Simulation summary

Formula, Space group, System, experiment, Theory, Remark, Ionisation energy [eV]
AuInTe2, P3m1, "(11-20) surface, 6.8 Å film", -, DFT (PBEsol), -, 5.08
rhombohedral AuCu₃O₂(0001) slab, R3̄m, 8.7 Å thin film, -, DFT (PBEsol), -, 5.35
wurtzite cadmium sulfide(112̄0) slab, -, 4.2 Å thin film, CdS (P63mc): ionisation energy = 7.26 eV (photoemission), DFT (PBEsol), -, 6.24
ordered BiSbSe₀.₅S₀.₅Te₂, -, nanosheet, -, DFT (PBE), doubtful, 4.05